compound; symmetry; system; method; remark; result; measured
MoCr3Al2C2; P3m1, no. 156; -; SevenNet-l3i5 (machine-learned potential); -; "shear modulus (Hill average) 66.41 GPa; Young's modulus (Hill average) 175.7 GPa; elastic constant C11 251.9 GPa; elastic constant C12 126.3 GPa; elastic constant C13 116.7 GPa; elastic constant C33 262.2 GPa"; -
RbRuS2; C2/c, no. 15; at 6 GPa; HSE06; -; calculated band gap 0.0 eV; -
Li3AsO4; P-43n, no. 218; +1.5% biaxial strain in the (001) plane; HSE06; -; "onset of strong absorption (10 per μm) 6.813 eV; reflectance at 589 nm 5.882 %; refractive index at 589 nm 1.640; extinction coefficient at 589 nm 0.000; refractive index at 193 nm 1.958; extinction coefficient at 193 nm 0.008"; -
SrTi2O4; Cmcm; on the lattice of CaTi2O4; PBEsol+DMFT; -; "largest lasting moment of a d shell in the paramagnet 0.205 μB; largest instantaneous moment of a d shell 1.337 μB; mass enhancement of the quasiparticles 1.402"; -
ordered Nb3In0.5Ga0.5; Pm-3, no. 200; -; r2SCAN; -; volume 18 Å³ per atom; -
Y3ZrRh4; P4/mmm, no. 123; +2% biaxial strain in the (001) plane; PET-OMAD-S (machine-learned potential); -; volume 19 Å³ per atom; -
SrPbSSe; R3m, no. 160; -; RPA@r²SCAN; doubtful: it includes the strain energy of another functional's geometry; formation energy -1.5 eV per atom; -
NaCuSe; Cmme; -; MACE-MPA-0 (machine-learned potential); doubtful: it relaxed to a cell whose proportions differ from the given one's by over 8%; formation energy -0.6 eV per atom; -
ZnBe2S3; Cc, no. 9; -; PET-MAD-S 1.6 (machine-learned potential); -; lowest optical phonon at the zone centre (negative if imaginary) 100.5 cm⁻¹; -
InGa6N7; R3m; -; r2SCAN; -; hole mass (harmonic mean over directions) 0.584 m_e; -
Hg6S4SeTe; P3m1, no. 156; -3% uniaxial strain along [11-20]; LDA; -; "energy relative to the unstrained cell 3.013 meV/atom; uniaxial stress, positive in tension -1.271 GPa"; -
stannite Cu2HgGeS4; -; -2% biaxial strain in the (100) plane; r²SCAN+D3(BJ)-ATM+SOC; -; "energy relative to the unstrained cell 4.080 meV/atom; mean in-plane stress, positive in tension -1.673 GPa"; -
MnCo3; P-6m2; -; r²SCAN+SOC; -; "density of states within about 0.2 eV of the Fermi level 0.874 states/eV per atom; largest spin moment on one atom 2.884 μB; largest orbital moment on one atom, in size 0.077 μB"; Co0.75Mn0.25 (alloy, Fm-3m): ordered moment 0.6 μB (for Co, average moment)
Fe5Cd; Cmmm; -; MACE-MPA-0 (machine-learned potential); -; volume 13 Å³ per atom; -
MnIrCoPb; F-43m, no. 216; -; PET-OMat-S (machine-learned potential); -; formation energy 0.2 eV per atom; -
RbNa2Bi; Cmcm, no. 63; -; vdW-DF-cx; doubtful: it includes the strain energy of another functional's geometry; formation energy -0.4 eV per atom; -